Bi4Ti3O12 (Aea2): theory against experiment

Band gap: measured: 3.33 eV (orthorhombic layered perovskite (Aurivillius), powder, UV-vis diffuse reflectance spectroscopy) | calculated: DD-r2SCANH with spin-orbit coupling 3.80 eV; HSE06 hybrid DFT 3.94 eV; r2SCAN meta-GGA 2.91 eV; r2SCAN+rVV10 2.87 eV; r2SCANh 3.73 eV; G0W0 with spin-orbit coupling 3.87 eV
Density: measured: 7.85 g/cm³ (orthorhombic) | calculated: r2SCANh 7.99 g/cm³; HSE06 hybrid DFT 7.9 g/cm³; r2SCAN+rVV10 8.09 g/cm³; r2SCAN meta-GGA 7.93 g/cm³